crystal & space group & system & theory & result & lab value \\
\hline
HgMnSSe & R3m, no. 160 & - & PET-OMat-S (machine-learned potential) & lowest ω$_{opt}$(Γ) (< 0 if imaginary) 10.62 1/cm & - \\
InP & - & -1% biaxial strain in the (001) plane & LDA & lowest ω$_{opt}$(Γ) (< 0 if imaginary) 309.6 1/cm & - \\
GeSi$_{3}$O$_{8}$ & Immm, no. 71 & at 6 GPa & MACE-MPA-0 (machine-learned potential) & lowest ω$_{opt}$(Γ) (< 0 if imaginary) 209.8 1/cm & - \\
TaCrN$_{2}$ & P-3m1, no. 164 & - & SevenNet-l3i5 (machine-learned potential) & lowest ω$_{opt}$(Γ) (< 0 if imaginary) 108.5 1/cm & - \\
NiAs-type SnCu & - & +1% uniaxial strain along [0001], other dimensions held & r²SCAN & lowest ω$_{opt}$(Γ) (< 0 if imaginary) 105.8 1/cm & - \\
Cd₄SSeTe₂ & Pm & -3% biaxial strain in the (001) plane & Stillinger-Weber (force field) & lowest ω$_{opt}$(Γ) (< 0 if imaginary) 59.42 1/cm & - \\
Ga$_{6}$P$_{2}$AsSb$_{3}$ & Pm, no. 6 & - & PBEsol & lowest ω$_{opt}$(Γ) (< 0 if imaginary) 38.20 1/cm & - \\
6H-SiC & P6$_{3}$mc, no. 186 & - & r²SCAN & lowest ω$_{opt}$(Γ) (< 0 if imaginary) 147.4 1/cm; mean clamped-ion dielectric constant 6.608; n$_{∞}$ (orientational average) 2.571; Δn (n$_{e}$ − n$_{o}$) 0.039 & electronic permittivity 6.52 (6H), refractive index 2.6 (6H, visible range), size of the birefringence 0.043 (6-layer polytype, at 589 nm, Thibault's sodium-light value) \\